DFT results

HfNi2Si2Ti (Amm2, #38) / DFT-LDA (remark: doubtful: it includes the strain energy of another functional's geometry) / E_f: -0.4 eV per atom
MgLa2ZrO6 (R-3), +0.5% biaxial strain in the (0001) plane / r²SCAN+rVV10 / mean atomic volume: 13 Å3/atom
Fe4GaIn3Mn8 (Pm-3m, #221) / MACE-MPA-0 (machine-learned potential) / mean atomic volume: 14 Å3/atom
Ag5Al4 (I4/mmm, #139) / DFT (r2SCAN) / ρ: 7.288 g cm⁻³ / nearest-neighbor distance averaged over all atoms: 2.792 angstrom / cell parameter a: 8.719 angstrom / unit-cell edge length c: 3.880 angstrom / shortest interatomic distance involving Ag: 2.789 angstrom
Fe2O6Y (P-31m, #162) / DFT (PBEsol) / mean atomic volume: 11 Å3/atom
Au3Cu2 (P-3m1, #164), +3.6% uniaxial strain along [11-20] / DFT (r2SCAN) / cell parameter a: 4.193 angstrom / unit-cell edge length c: 5.244 angstrom / ρ: 14.50 g cm⁻³ / nearest-neighbor distance averaged over all atoms: 2.592 angstrom / min. Au–1NN distance: 2.591 angstrom / distance from gold to the furthest atom in its first coordination sphere: 3.165 angstrom
ordered Sn0.5Si0.375Ge0.125 (P3m1, #156), +0.75% biaxial strain in the (0001) plane / hybrid DFT (HSE06) / mean atomic volume: 28 Å3/atom
niobium monoarsenide (I41md, #109) / BEEF-vdW / mean atomic volume: 18 Å3/atom [measured: volume 17.39 Å³/atom (diffraction)]
C4N4O4Sn (P21/c) / mTASK / calculated minimum vertical band gap: 5.522 eV
Ag4SnSb (P4mm) / DFT-LDA / E_f: 0.0 eV per atom
C6H4BrNO2 (P1, #1), at 2 GPa / PBEsol+D3(BJ) / CBM effective mass: 3.93 mₑ
C17H22B10 (P-1, #2), at 1.5 GPa / HSE06+D3(BJ) / calculated band gap: 2.5 eV
Hf4MoNb4 (I4/mmm, #139) / DFT (r2SCAN) / density of states within about 0.2 eV of the Fermi energy: 1.395 states/eV per atom
BaCr2GaO8 (P-3, #147), no spin / TM (remark: doubtful: it includes the strain energy of another functional's geometry) / total energy with respect to the ferromagnetically initialized calculation: 57.09 meV per Cr atom
Cu4Ge2Ni5Sb (P3m1, #156) / vdW-DF3-opt1 (remark: doubtful: the cells may differ in a second way, such as a distortion that only some of them made, so their differences needn't come from the stated change) / density of states within about 0.4 eV of the Fermi energy: 0.490 states/eV per atom
AgAl6Co2Cu (P3m1, #156), at 6 GPa / DFT (PBEsol) / density of states within about 0.2 eV of the Fermi energy: 0.358 states/eV per atom
ordered ScTe0.5S0.5 (R-3m, #166) / PBEsol+U / density of states within about 0.2 eV of the Fermi energy: 0.461 states/eV per atom / avg. Fermi velocity vF: 2.866 10⁵ m/s
rocksalt vanadium monocarbide / DFT (r2SCAN) / mean atomic volume: 9 Å3/atom [measured: volume 9.14 Å³/atom (diffraction)]
Ag3Ti2 (Cmcm, #63) / DFT (r2SCAN) / ρ: 8.173 g cm⁻³ / nearest-neighbor distance averaged over all atoms: 2.830 angstrom / cell parameter a: 14.27 angstrom / lattice parameter b: 5.067 angstrom / unit-cell edge length c: 4.712 angstrom / shortest interatomic distance involving Ag: 2.855 angstrom
lead(II) metasilicate (Amm2, #38) / DFT (PBEsol) / calculated minimum vertical band gap: 1.344 eV
Pd9Ni2Se (P4/mmm) / MACE-MPA-0 (machine-learned potential) / bulk elastic modulus: 144 GPa
C6H9N3S2 (P21, #4), +3% biaxial strain in the (001) plane / HSE06+D3(BJ) / mean atomic volume: 12 Å3/atom
HgZnS2 (R3m) / DFT (PBEsol) / mean atomic volume: 22 Å3/atom
CoMn2Ni3 (P3m1, #156) / DFT (PBEsol) / mean atomic volume: 10 Å3/atom